Computed values

Compound, Symmetry, System, Functional, Remark, Result, expt.
ordered LiBr0.5I0.5, R3m, -, GGA-PBEsol, without LO-TO splitting, highest-frequency Γ mode without LO–TO splitting 353 1/cm, -
Cl4CuGa, P2/m, -, PBE+D3, -, formation enthalpy -0.9 eV per atom, -
clinopyroxene NaO6Si2Ti, -, "+1.5% uniaxial deformation along [100], cell otherwise fixed", GGA-PBE, -, maximum spin magnetic moment on a single atom 0.837 μ_B; strain energy per atom 1.292 meV atom⁻¹; uniaxial tensile stress (negative in compression) 2.869 GPa, -
CdBr2, R-3m, on the lattice of CdCl2, HSE06@PBE, -, computed band gap 3.8 eV, unstrained CdBr2 (R-3m): band gap 4.5 eV
CdAs2O6, P-31m, -, GGA-PBE, -, ρ 5.673 g cm⁻³; average nearest-neighbor distance 1.921 Å; lattice parameter a 4.928 Å; unit cell dimension c 4.985 Å; average of the 6 shortest interatomic distances from the Cd site 2.353 Å, "a = 4.83, c = 4.87 Å (PbSb2O6 type)"
low quartz (silica), -, under uniaxial strain of -3.6% in the [0001] direction, GGA-PBE, without LO-TO splitting, highest-frequency Γ mode without LO–TO splitting 1128 1/cm, "unstrained SiO2 (P3221): highest zone-centre phonon 1157 cm⁻¹ (1.5 K, infrared reflectivity fit)"
O6Sb2Sn, R3, "R3 configuration, 50% heteroatomic pairs", SevenNet-0 (machine-learned potential), -, atomic volume 15 A^3/atom, -
ordered AlAs0.4Sb0.6, I-4m2, -, GGA-PBEsol, -, lattice parameter a 4.229 Å; unit cell dimension c 29.81 Å; ρ 4.050 g cm⁻³; average nearest-neighbor distance 2.562 Å; smallest first-neighbour distance of antimony 2.640 Å; longest Sb–X distance (X = first-shell neighbor) 2.641 Å, -
δ-tantalum nitride, -, -, MS2, doubtful, "near-Fermi-level density of states (DOS, window half-width ≈ 0.2 eV) 0.375 states/eV per atom", -
rutile tungsten dioxide, P42/mnm, -, GGA-PBE, -, atomic volume 11 A^3/atom, WO2 (P21/c): volume 11.09 Å³/atom (diffraction)
cuprite cuprous oxide, -, under uniaxial strain of +3% in the [111] direction, LDA, without LO-TO splitting, highest-frequency Γ mode without LO–TO splitting 700 1/cm, "unstrained Cu2O (cuprite, Pn-3m): highest zone-centre phonon 605 cm⁻¹ (single crystal, infrared reflectance with Kramers-Kronig transformation)"
MoPt2Si3, Pmc21, -, GGA-PBE, -, longest Si–X distance (X = first-shell neighbor) 2.732 Å, -